crystal	space group	case	theory	remark	result	expt.
NaCl-type NaI	-	substitutional silver impurity at the sodium site (Ag(Na)), 1 out of 16	MACE-MPA-0 (machine-learned potential)	-	substitution energy 2.26 eV	-
LiSrTiH6	F-43m	Ni substituting for Li, 1 in 4	HSEsol	-	calculated HOMO-LUMO energy gap ΔEHL 0.000 eV	-
(010)-oriented NiCo3Si2 surface	P21/m	7.3 Å thick film	revPBE	-	D(E) averaged from about 0.2 eV below to about 0.2 eV above EF 1.272 states/eV per atom	-
ordered Ta0.75Nb0.25C	Cmmm	substitutional tin impurity at the tantalum site (Sn(Ta)) (site 2 of 2), 1 out of 12	PBEsol	-	D(E) averaged from about 0.4 eV below to about 0.4 eV above EF 0.325 states/eV per atom	-
(010)-oriented Zn2CdMgO4 surface	Amm2	7.9 Å thick film	PBE+D3	doubtful: it includes the strain energy of another functional's geometry	E_surf 2.49 J/m2	-
InBi2SbTe6	-	neutral tellurium vacancy (V(Te)) (next to 4 Bi, 1 In and 1 Sb) in a sheet, 20 atoms/cell	PBEsol	doubtful	vacuum work function 4.57 eV	-
(11-20)-oriented AlInAsSb surface	R3m	4.3 Å thick film	PBEsol	-	EA 3.71 eV	-
Ga5AlN6	P31m	-	MACE-MPA-0 (machine-learned potential)	-	G_Hill 102.5 GPa; Hill-averaged Young's modulus 253.0 GPa; ΔH_mix relative to AlN (P63mc) and GaN (P63mc) -0.126 meV per atom; Poisson's ratio (Voigt–Reuss–Hill average) 0.234; empirical Vickers hardness estimate 15.48 GPa; polycrystalline longitudinal sound velocity 7.312 km/s	-
(110)-oriented rock-salt SnSe surface	Fm-3m	8.4 Å thick film	PBE	-	valence band maximum below the vacuum level 4.48 eV	SnSe (orthorhombic (GeS-type, Pnma)): ionisation energy = 4.92 eV ((100) face, XPS secondary cut-off)
ordered Si0.5Ge0.5	Pm	substitutional aluminum impurity at the silicon site (Al(Si)) (site 4 of 4), 1 out of 16	TPSS	doubtful: it includes the strain energy of another functional's geometry	substitution energy 0.51 eV	-
W2Ti	P-3m1	-	PBEsol	-	lattice parameter a 4.435 Å; c 2.748 Å; density ρ 14.74 g/cc; average distance from each atom to its closest neighbor 2.707 Å; shortest interatomic distance 2.693 Å	-
(001)-oriented B1 ZnO surface	-	4.3 Å thick film	PBE	doubtful: it includes the strain energy of another functional's geometry	E_surf 0.48 J/m2	-
LuLaO3	-	(11-20)-cut slab, ~8 Å thick, indexed on the ordered crystal's axes, outermost La replaced by Y	SCAN	-	valence band maximum below the vacuum level 4.67 eV	-
AlCuTe2	R-3m	substitutional lead impurity at the copper site (Pb(Cu)), 1 out of 7	PBEsol	-	lattice parameter a 4.002 Å; c 19.54 Å; average distance from the dopant site to its 6 nearest neighbors 3.015 Å; relative change in volume per atom 4.191 %	-
InAlCu2Se4	I-4	-	LDA	-	bulk modulus K 73 GPa	-
Zr3CN2	P-3m1	neutral carbon vacancy (V(C)), 24-atom cell, μi = μi(pure element)	PBEsol	-	formation energy 1.66 eV	-
NbC	-	(001)-cut slab, ca. 11 Å thick	PBE	-	vacuum work function 3.68 eV	-
cubic perovskite SnCsI3	-	-	optB88-vdW	-	average volume per atom 50.1 Å^3/atom	SnCsI3 (Pnma): volume = 43.59 Å³/atom (300 K, diffraction)
(110)-oriented zinc-blende CdO surface	-	9.1 Å thick film	PBE	-	calculated band gap Eg 0.57 eV	bulk CdO (Fm-3m): optical gap = 2.5 eV (direct)
(10-10)-oriented wurtzite MgSe surface	-	7.3 Å thick film	HSE06@PBE	-	calculated direct band gap 3.698 eV	bulk MgSe (zinc blende, F-43m): band gap = 4.05 eV (300 K)
(11-20)-oriented InTlS2-II surface	R-3m	3.8 Å thick film	LDA	-	valence band maximum below the vacuum level 5.94 eV	-
chalcopyrite AlAgSe2	-	-	HSE06@PBE	-	calculated band gap Eg 2.20 eV	band gap = 2.55 eV
chalcopyrite AgGaSe2	I-42d	(110) surface, 8.4 Å film	HSE06@PBE	-	valence band maximum below the vacuum level 6.35 eV	-
rhombohedral TaBiBa2O6	-	substitutional silicon impurity at the bismuth site (Si(Bi)), 1 out of 4	PET-OMat-S (machine-learned potential)	-	substitution energy -2.03 eV	-